K2P2Pd (Cmcm, #63)
functional: PBE
mean atomic volume: 28.3 Å³/atom
lab value: volume = 26.05 Å³/atom (diffraction)